When tetragonal Cu3Zn2Al in P4/mmm, tetragonal is calculated with PET-OMat-S (machine-learned potential), the ΔHf is -0.1 eV atom⁻¹.

When rhombohedral Zn3InGaO6 in R3m, rhombohedral (+3% uniaxial strain along [0001]) is calculated with PW91, the me* is 0.16 mₑ. When unstrained Zn3InGaO6 (R-3m) is measured, the electron mass is 0.2 m_e (Seebeck coefficient against carrier density).

We ran HSE06+D3(BJ) on monoclinic Sn2S3Se in Cm, monoclinic (Cm order with 38% unlike pairs) and found that its computed band gap Eg is 1.5 eV.

When Cu2InAlO4 in P2/m (-2.4% biaxial strain in the (001) plane) is calculated with PBE, the longest O–neighbour distance in the first coordination sphere is 2.177 Å and the out-of-plane strain normal to (001) is 1.139 %.